{"compound": "Al5Cu(100) slab", "space_group": "Cmmm", "system": "7.9 Å film", "method": "GGA-PBEsol", "mean distance to the nearest neighbour [Å]": 2.670, "distance between the film's outermost nuclei [Å]": 6.171, "shortest distance between two atoms [Å]": 2.513}
{"compound": "GaInN2(100) slab", "space_group": "Pmn2_1", "system": "6.8 Å film", "method": "GGA-PBE", "calculated smallest direct gap [eV]": 0.907, "expt.": "In0.5Ga0.5N (alloy, wurtzite, P63mc): band gap = 1.75 eV (film, 295 K, optical absorption)"}
{"compound": "ZrNbN2", "space_group": "P-6m2", "method": "PET-OMat-S (machine-learned potential)", "volume [Å³ per atom]": 11.5}
{"compound": "LaO14Y3Zr4", "space_group": "R-3m", "method": "GGA-PBE", "energy of mixing from La2Zr2O7 and Y2Zr2O7 in the Fd-3m structure [meV/atom]": 3.110}
{"compound": "AlAs5GaIn3(11-20) slab", "space_group": "R3m", "system": "8.4 Å film", "method": "TPSS", "remark": "doubtful: it includes the strain energy of another functional's geometry", "surface energy [J/m²]": 0.45}
{"compound": "N5Ti4Zr", "space_group": "I4/m", "system": "Mo-for-Ti substitution, 1 in 16", "method": "GGA-PBEsol", "substitution energy [eV]": 2.95}
{"compound": "AlN(110) slab", "space_group": "F-43m", "system": "4.7 Å film", "method": "r2SCAN+D3(BJ)", "electron affinity [eV]": 3.30, "expt.": "AlN (wurtzite, P63mc): electron affinity = 1.9 eV (298 K)"}
{"compound": "hexagonal CdSe(10-10) slab", "system": "11.1 Å film", "method": "LDA", "ionization energy [eV]": 5.79, "expt.": "CdSe (wurtzite, P63mc): ionisation energy = 6.62 eV (photothreshold)"}
{"compound": "CoGeNiSi(100) slab", "space_group": "P2_1", "system": "4.6 Å film", "method": "GGA-PBE", "mean distance to the nearest neighbour [Å]": 2.359, "distance between the film's outermost nuclei [Å]": 3.148, "shortest distance between two atoms [Å]": 2.300}
{"compound": "S3SeSn2", "space_group": "P3m1", "system": "P-for-Se substitution, 1 in 4", "method": "r2SCAN+D3(BJ)", "substitution energy [eV]": 2.07}
{"compound": "Al2CTe(11-20) slab", "space_group": "R3m", "system": "11.0 Å film", "method": "HSE06@PBE", "calculated smallest direct gap [eV]": 1.351}
{"compound": "Ge5Si3", "space_group": "P3m1", "method": "r²SCAN", "calculated widest gap near the Fermi level [eV]": 0.575, "calculated gap between filled and empty levels [eV]": 0.575}
{"compound": "O6SnSr2Ti", "space_group": "I4/m", "method": "GGA-PBEsol", "calculated smallest direct gap [eV]": 2.741}
{"compound": "CdPbTe2", "space_group": "R-3m", "method": "MACE-MPA-0 (machine-learned potential)", "elastic constant C44 [GPa]": 18.11, "Poisson's ratio (Hill average)": 0.330, "longitudinal speed of sound in a polycrystal [km/s]": 2.906, "transverse speed of sound in a polycrystal [km/s]": 1.463, "elastic Debye temperature [K]": 154.1}
{"compound": "PbSbO2Br", "space_group": "I4mm", "system": "(100) surface, 5.9 Å film", "method": "HSE", "calculated band gap [eV]": 1.88, "expt.": "bulk PbSbO2Br (alloy, I4/mmm): band gap = 2.67 eV (UV/Vis diffuse reflectance)"}
{"compound": "GaIn3S2Se2", "space_group": "R3m", "system": "Bi-for-Se substitution (site 1 of 2), 1 in 8", "method": "PBE+D3(BJ)", "lattice constant a [Å]": 3.874, "lattice constant c [Å]": 49.52, "mean distance from the doped site to its 3 nearest neighbours [Å]": 2.919, "change in volume per atom [%]": 1.565}
{"compound": "ZnCd3O4", "space_group": "P-43m", "system": "neutral O vacancy, 32-atom cell, from the pure elements", "method": "MACE-MPA-0 (machine-learned potential)", "formation energy [eV]": 2.72}
{"compound": "Ge2MoSi2W", "space_group": "P4mm", "method": "GGA-PBE", "formation energy [eV per atom]": -0.20}
{"compound": "B1 CTi(001) slab", "system": "12.9 Å film", "method": "r²SCAN", "surface energy [J/m²]": 1.78, "expt.": "CTi (Fm-3m): mean surface energy = 1.19 J/m² (polycrystal)"}
{"compound": "GeSi3", "space_group": "P3m1", "system": "neutral Si vacancy (next to 1 Ge and 3 Si), 72-atom cell", "method": "r²SCAN", "calculated gap between filled and empty levels [eV]": 0.000}
{"compound": "CrFeRh2", "space_group": "Pmmm", "method": "LDA", "remark": "doubtful", "density of states within about 0.2 eV of the Fermi level [states/eV per atom]": 1.012, "mean Fermi velocity [10⁵ m/s]": 3.294, "spin polarisation near the Fermi level [%]": 1.04, "largest spin moment on one atom [μB]": 2.255}
{"compound": "In4SSe2Te", "space_group": "Pm", "system": "atomically thin sheet, 2 layers", "method": "PBE+D3(BJ)", "remark": "doubtful", "ionization energy [eV]": 5.65}
{"compound": "fluorite-type AuGa2(111) slab", "system": "7.0 Å film", "method": "GGA-PBEsol", "work function [eV]": 4.23}
{"compound": "Al2B3GaN6", "space_group": "Cm", "method": "GGA-PBEsol", "mean distance from Ga to its 4 nearest neighbours [Å]": 1.873, "mean distance from Al to its 4 nearest neighbours [Å]": 1.825}
{"compound": "Li3Ga2", "space_group": "R-3m", "system": "(11-20) surface, 8.7 Å film", "method": "GGA-PBEsol", "density of states within about 0.2 eV of the Fermi level [states/eV per atom]": 0.330}
{"compound": "ZB InP(110) slab", "system": "6.3 Å film", "method": "HSE06@PBE", "calculated band gap [eV]": 1.28, "expt.": "bulk InP (cubic (-43m), F-43m): band gap = 1.35 eV"}
{"compound": "Ta(110) slab", "space_group": "Im-3m", "system": "11.6 Å film", "method": "GGA-PBE", "density of states within about 0.2 eV of the Fermi level [states/eV per atom]": 1.324}
{"compound": "O3Sc2(11-20) slab", "space_group": "R3m", "system": "10.2 Å film", "method": "PW91", "remark": "doubtful: it includes the strain energy of another functional's geometry", "surface energy [J/m²]": 0.77}
{"compound": "O3TlV", "space_group": "Pbcm", "system": "P-for-O substitution (site 3 of 3), 1 in 24", "method": "GGA-PBEsol", "lattice constant a [Å]": 5.442, "lattice constant b [Å]": 10.62, "lattice constant c [Å]": 5.759, "mean distance from the doped site to its nearest neighbour [Å]": 2.237, "change in volume per atom [%]": 2.091}
{"compound": "AlGa3Sb4", "space_group": "P-43m", "method": "PET-OMat-S (machine-learned potential)", "transverse speed of sound in a polycrystal [km/s]": 2.456, "elastic Debye temperature [K]": 260.6}
{"compound": "NbTa3", "space_group": "Fm-3m", "method": "MACE-MPA-0 (machine-learned potential)", "volume [Å³ per atom]": 18.3}
{"compound": "BN", "space_group": "P-6m2", "system": "atomically thin sheet, 1 layer", "method": "LDA", "hole mass (harmonic mean over directions) [m_e]": 0.625}